Computed values

When ilmenite-type MnSnO3 (+3% (0001) biaxial strain) is calculated with LDA, the net magnetic moment is 0.00 μB per atom.
In experiments on Co2CrGa (Fm-3m), the saturation moment per atom is 0.7525 μB. We ran LDA on full-Heusler Co2CrGa and found that its net magnetic moment is 0.75 μB per atom.
When LiMn2Te4 (space group Fd-3m) (spins ferromagnetic) is calculated with r²SCAN, the net magnetic moment is 1.00 μB per atom.
When RhCo2 (space group C2/m, monoclinic) (ε = -3% along [010], all other strain components zero) is calculated with PBEsol, the net magnetic moment is 1.15 μB per atom.
We ran SCAN on BiRuLa2O6 (space group R3, rhombohedral) (under 7.5 GPa) and found that its net magnetic moment is 0.10 μB per atom.
We ran PBEsol on Ag2LaNdO4 (space group I-4m2, tetragonal) and found that its net magnetic moment is 0.36 μB per atom.
We ran LDA on MnO2 (space group Pnnm, orthorhombic) (remark: not the ground state) and found that its net magnetic moment is 1.00 μB per atom.
When Gd2AuAl6Si4 (space group R-3m, rhombohedral) is calculated with PBE+U, the net magnetic moment is 1.11 μB per atom.
We ran PBE on V5CoSb3 (space group P63/mcm) and found that its net magnetic moment is 0.17 μB per atom.
We ran PBE on VMnNiSn (space group F-43m, cubic) (under 16 GPa) and found that its net magnetic moment is 0.44 μB per atom.
We ran PBEsol on CoAg (space group P3m1, trigonal) (-1.5% (0001) biaxial strain) and found that its net magnetic moment is 0.84 μB per atom.
We ran PBEsol on TaCrMoC3 (space group P3m1, trigonal) and found that its net magnetic moment is 0.24 μB per atom.
We ran PBEsol on VTiSi (space group F-43m, cubic) and found that its net magnetic moment is 1.10 μB per atom.
When CeAu4Si2 (space group Cmmm, orthorhombic) is calculated with LDA (VWN), the net magnetic moment is 0.10 μB per atom.
We ran PBE on Fe4PtNi2 (space group R-3m, rhombohedral) and found that its net magnetic moment is 1.85 μB per atom.
When NiMnSb (F-43m) is measured, the net moment is 1.34 μB/atom (at 5 K, by SQUID magnetometry, on a polycrystal of several large grains). We ran SCAN on NiMnSb (space group I-4m2, tetragonal) (remark: not the ground state) and found that its net magnetic moment is 0.00 μB per atom.
When HgBa2Ca2Mn3O8 (space group P4/mmm, tetragonal) is calculated with LDA, the net magnetic moment is 0.60 μB per atom.
We ran PBE on Mo4GaSe4S4 (space group Cm, monoclinic) and found that its net magnetic moment is 0.07 μB per atom.
When CeCuSn (P63mc) is measured, the saturation moment per atom is 0.3333 μB (in a saturating field, 5 K, VSM magnetisation at 80 kOe). We ran PBE+D3 on CeCuSn (space group P63mc, hexagonal) and found that its net magnetic moment is 0.29 μB per atom.
We ran PBEsol on FeCo2Ni4Au (space group Pmm2, orthorhombic) (+2% (100) biaxial strain, out-of-plane dimension fixed) and found that its net magnetic moment is 1.05 μB per atom.
We ran PBE+U on Ag2NiPtO4 (space group Pc) and found that its net magnetic moment is 0.00 μB per atom.
We ran PBE on ScFe5 (space group P6/mmm, hexagonal) and found that its net magnetic moment is 1.51 μB per atom.
When MnVAsP (space group P3m1, trigonal) (under 3 GPa) is calculated with optB86b-vdW, the net magnetic moment is 0.36 μB per atom.
When Ti6VSiC4 (space group P-6m2, hexagonal) is calculated with PBEsol, the net magnetic moment is 0.05 μB per atom.